Hg2GeSe4 (I-42m) by r2SCAN => phononic thermal conductivity κph parallel to the crystallographic a axis at 300 K from the BTE at the r2SCAN level 0.71 W/(m K), r2SCAN lattice thermal conductivity κL in the b direction at 300 K from the phonon Boltzmann equation 0.71 W/(m K), phonon thermal conductivity along the c axis at 300 K from r2SCAN Boltzmann transport calculations 0.78 W/(m K), Λ50 at 300 K (phonon BTE, r2SCAN) 44.2 nm, Tr(κL)/3 of the isotopically pure material at 300 K (BTE, r2SCAN functional) 0.74 W/(m K), fractional four-phonon contribution to the inverse lifetime of heat-carrying phonons at 300 K from Boltzmann transport theory at the r2SCAN level 27.2 %
Ca3GeO5 (P63mc) by r2SCAN => phononic thermal conductivity κph parallel to the crystallographic a axis at 300 K from the BTE at the r2SCAN level 4.37 W/(m K), r2SCAN lattice thermal conductivity κL in the b direction at 300 K from the phonon Boltzmann equation 4.37 W/(m K), phonon thermal conductivity along the c axis at 300 K from r2SCAN Boltzmann transport calculations 4.26 W/(m K), Λ50 at 300 K (phonon BTE, r2SCAN) 21.6 nm, Tr(κL)/3 of the isotopically pure material at 300 K (BTE, r2SCAN functional) 4.37 W/(m K), fractional four-phonon contribution to the inverse lifetime of heat-carrying phonons at 300 K from Boltzmann transport theory at the r2SCAN level 6.2 %
Mg2Ge2As3P (C2) by r2SCAN => phononic thermal conductivity κph parallel to the crystallographic a axis at 300 K from the BTE at the r2SCAN level 15.20 W/(m K), r2SCAN lattice thermal conductivity κL in the b direction at 300 K from the phonon Boltzmann equation 13.91 W/(m K), phonon thermal conductivity along the c axis at 300 K from r2SCAN Boltzmann transport calculations 13.59 W/(m K), Λ50 at 300 K (phonon BTE, r2SCAN) 175.6 nm, Tr(κL)/3 of the isotopically pure material at 300 K (BTE, r2SCAN functional) 14.59 W/(m K), proportion of the scattering of heat-conducting phonons due to four-phonon processes at 300 K with the r²SCAN meta-GGA 7.5 %
Ga2BiP (I-42d) by r2SCAN+rVV10 => phononic thermal conductivity κph parallel to the crystallographic a axis at 300 K from the BTE at the r2SCAN level 13.12 W/(m K), r2SCAN lattice thermal conductivity κL in the b direction at 300 K from the phonon Boltzmann equation 13.12 W/(m K), phonon thermal conductivity along the c axis at 300 K from r2SCAN Boltzmann transport calculations 10.81 W/(m K), Λ50 at 300 K (phonon BTE, r2SCAN) 237.1 nm, Tr(κL)/3 of the isotopically pure material at 300 K (BTE, r2SCAN functional) 12.50 W/(m K), fractional four-phonon contribution to the inverse lifetime of heat-carrying phonons at 300 K from Boltzmann transport theory at the r2SCAN level 12.7 %
Li2ZnSnSe4 (Pc) by r2SCAN => phononic thermal conductivity κph parallel to the crystallographic a axis at 300 K from the BTE at the r2SCAN level 5.54 W/(m K), r2SCAN lattice thermal conductivity κL in the b direction at 300 K from the phonon Boltzmann equation 4.88 W/(m K), phonon thermal conductivity along the c axis at 300 K from r2SCAN Boltzmann transport calculations 5.03 W/(m K), Λ50 at 300 K (phonon BTE, r2SCAN) 93.8 nm, Tr(κL)/3 of the isotopically pure material at 300 K (BTE, r2SCAN functional) 5.10 W/(m K), proportion of the scattering of heat-conducting phonons due to four-phonon processes at 300 K with the r²SCAN meta-GGA 14 %
BaCu2Se2 (Pnma) by r2SCAN+rVV10 => phononic thermal conductivity κph parallel to the crystallographic a axis at 300 K from the BTE at the r2SCAN level 0.75 W/(m K), r2SCAN lattice thermal conductivity κL in the b direction at 300 K from the phonon Boltzmann equation 1.01 W/(m K), phonon thermal conductivity along the c axis at 300 K from r2SCAN Boltzmann transport calculations 0.81 W/(m K), Λ50 at 300 K (phonon BTE, r2SCAN) 13.4 nm, Tr(κL)/3 of the isotopically pure material at 300 K (BTE, r2SCAN functional) 0.86 W/(m K), fractional four-phonon contribution to the inverse lifetime of heat-carrying phonons at 300 K from Boltzmann transport theory at the r2SCAN level 14.0 %; vs measured: thermal conductivity = 0.68 W/(m K) (polycrystal, 94% dense, 295 K, laser flash), thermal conductivity = 1.06 W/(m K) (polycrystal, 97% dense, 303 K, laser flash)
Ba2(CN2)F2 (P-3m1) by r2SCAN => phononic thermal conductivity κph parallel to the crystallographic a axis at 300 K from the BTE at the r2SCAN level 2.49 W/(m K), r2SCAN lattice thermal conductivity κL in the b direction at 300 K from the phonon Boltzmann equation 2.49 W/(m K), phonon thermal conductivity along the c axis at 300 K from r2SCAN Boltzmann transport calculations 1.22 W/(m K), Λ50 at 300 K (phonon BTE, r2SCAN) 7.9 nm, Tr(κL)/3 of the isotopically pure material at 300 K (BTE, r2SCAN functional) 2.07 W/(m K), fractional four-phonon contribution to the inverse lifetime of heat-carrying phonons at 300 K from Boltzmann transport theory at the r2SCAN level 44.5 %
Ba2CaWO6 (I4/m) by r2SCAN => phononic thermal conductivity κph parallel to the crystallographic a axis at 300 K from the BTE at the r2SCAN level 1.45 W/(m K), r2SCAN lattice thermal conductivity κL in the b direction at 300 K from the phonon Boltzmann equation 1.45 W/(m K), phonon thermal conductivity along the c axis at 300 K from r2SCAN Boltzmann transport calculations 1.48 W/(m K), Λ50 at 300 K (phonon BTE, r2SCAN) 1.7 nm, Tr(κL)/3 of the isotopically pure material at 300 K (BTE, r2SCAN functional) 1.47 W/(m K), fractional four-phonon contribution to the inverse lifetime of heat-carrying phonons at 300 K from Boltzmann transport theory at the r2SCAN level 29.2 %
Zn2PI (I-42d) by r2SCAN => phononic thermal conductivity κph parallel to the crystallographic a axis at 300 K from the BTE at the r2SCAN level 1.07 W/(m K), r2SCAN lattice thermal conductivity κL in the b direction at 300 K from the phonon Boltzmann equation 1.07 W/(m K), phonon thermal conductivity along the c axis at 300 K from r2SCAN Boltzmann transport calculations 1.15 W/(m K), Λ50 at 300 K (phonon BTE, r2SCAN) 7.1 nm, Tr(κL)/3 of the isotopically pure material at 300 K (BTE, r2SCAN functional) 1.10 W/(m K), fractional four-phonon contribution to the inverse lifetime of heat-carrying phonons at 300 K from Boltzmann transport theory at the r2SCAN level 26.8 %
CdGaAsS (R3m) by r2SCAN => phononic thermal conductivity κph parallel to the crystallographic a axis at 300 K from the BTE at the r2SCAN level 14.70 W/(m K), r2SCAN lattice thermal conductivity κL in the b direction at 300 K from the phonon Boltzmann equation 14.70 W/(m K), phonon thermal conductivity along the c axis at 300 K from r2SCAN Boltzmann transport calculations 12.13 W/(m K), Λ50 at 300 K (phonon BTE, r2SCAN) 107.9 nm, Tr(κL)/3 of the isotopically pure material at 300 K (BTE, r2SCAN functional) 14.31 W/(m K), fractional four-phonon contribution to the inverse lifetime of heat-carrying phonons at 300 K from Boltzmann transport theory at the r2SCAN level 15.2 %
SrZnOTe (P63mc) by r2SCAN => phononic thermal conductivity κph parallel to the crystallographic a axis at 300 K from the BTE at the r2SCAN level 5.89 W/(m K), r2SCAN lattice thermal conductivity κL in the b direction at 300 K from the phonon Boltzmann equation 5.89 W/(m K), phonon thermal conductivity along the c axis at 300 K from r2SCAN Boltzmann transport calculations 2.31 W/(m K), Λ50 at 300 K (phonon BTE, r2SCAN) 23.2 nm, Tr(κL)/3 of the isotopically pure material at 300 K (BTE, r2SCAN functional) 4.77 W/(m K), fractional four-phonon contribution to the inverse lifetime of heat-carrying phonons at 300 K from Boltzmann transport theory at the r2SCAN level 10.9 %
GeSi2S6 (C2/c) by r2SCAN+rVV10 => phononic thermal conductivity κph parallel to the crystallographic a axis at 300 K from the BTE at the r2SCAN level 4.16 W/(m K), r2SCAN lattice thermal conductivity κL in the b direction at 300 K from the phonon Boltzmann equation 3.42 W/(m K), phonon thermal conductivity along the c axis at 300 K from r2SCAN Boltzmann transport calculations 3.21 W/(m K), Λ50 at 300 K (phonon BTE, r2SCAN) 36.4 nm, Tr(κL)/3 of the isotopically pure material at 300 K (BTE, r2SCAN functional) 3.63 W/(m K), fractional four-phonon contribution to the inverse lifetime of heat-carrying phonons at 300 K from Boltzmann transport theory at the r2SCAN level 13.7 %
β-InSe by r2SCAN+rVV10 => phononic thermal conductivity κph parallel to the crystallographic a axis at 300 K from the BTE at the r2SCAN level 12.02 W/(m K), r2SCAN lattice thermal conductivity κL in the b direction at 300 K from the phonon Boltzmann equation 12.02 W/(m K), phonon thermal conductivity along the c axis at 300 K from r2SCAN Boltzmann transport calculations 1.66 W/(m K), Λ50 at 300 K (phonon BTE, r2SCAN) 99.8 nm, Tr(κL)/3 of the isotopically pure material at 300 K (BTE, r2SCAN functional) 8.74 W/(m K), fractional four-phonon contribution to the inverse lifetime of heat-carrying phonons at 300 K from Boltzmann transport theory at the r2SCAN level 16.7 %; vs measured: InSe (R3m): thermal conductivity = 0.76 W/(m K) (along c, 295 K, time-domain thermoreflectance); InSe (γ, R3m): thermal conductivity = 8.5 W/(m K) (in the basal plane)
BaMg2Sb2 (P-3m1) by r2SCAN+rVV10 => phononic thermal conductivity κph parallel to the crystallographic a axis at 300 K from the BTE at the r2SCAN level 7.66 W/(m K), r2SCAN lattice thermal conductivity κL in the b direction at 300 K from the phonon Boltzmann equation 7.66 W/(m K), phonon thermal conductivity along the c axis at 300 K from r2SCAN Boltzmann transport calculations 6.99 W/(m K), Λ50 at 300 K (phonon BTE, r2SCAN) 48.7 nm, Tr(κL)/3 of the isotopically pure material at 300 K (BTE, r2SCAN functional) 7.59 W/(m K), fractional four-phonon contribution to the inverse lifetime of heat-carrying phonons at 300 K from Boltzmann transport theory at the r2SCAN level 12.5 %
PbZrO3 (R-3) by r2SCAN+rVV10 => phononic thermal conductivity κph parallel to the crystallographic a axis at 300 K from the BTE at the r2SCAN level 6.51 W/(m K), r2SCAN lattice thermal conductivity κL in the b direction at 300 K from the phonon Boltzmann equation 6.51 W/(m K), phonon thermal conductivity along the c axis at 300 K from r2SCAN Boltzmann transport calculations 1.47 W/(m K), Λ50 at 300 K (phonon BTE, r2SCAN) 39.6 nm, Tr(κL)/3 of the isotopically pure material at 300 K (BTE, r2SCAN functional) 4.85 W/(m K), fractional four-phonon contribution to the inverse lifetime of heat-carrying phonons at 300 K from Boltzmann transport theory at the r2SCAN level 4.8 %; vs measured: PbZrO3 (Pbam): thermal conductivity = 0.0136 W/(cm K), or 1.36 W/(m K) (ceramic, 345.2 K, 74.5% dense, measured in vacuum)
Li5InS4 (Pmmn) by r2SCAN+rVV10 => phononic thermal conductivity κph parallel to the crystallographic a axis at 300 K from the BTE at the r2SCAN level 3.64 W/(m K), r2SCAN lattice thermal conductivity κL in the b direction at 300 K from the phonon Boltzmann equation 2.90 W/(m K), phonon thermal conductivity along the c axis at 300 K from r2SCAN Boltzmann transport calculations 2.68 W/(m K), Λ50 at 300 K (phonon BTE, r2SCAN) 64.1 nm, Tr(κL)/3 of the isotopically pure material at 300 K (BTE, r2SCAN functional) 3.09 W/(m K), fractional four-phonon contribution to the inverse lifetime of heat-carrying phonons at 300 K from Boltzmann transport theory at the r2SCAN level 8.2 %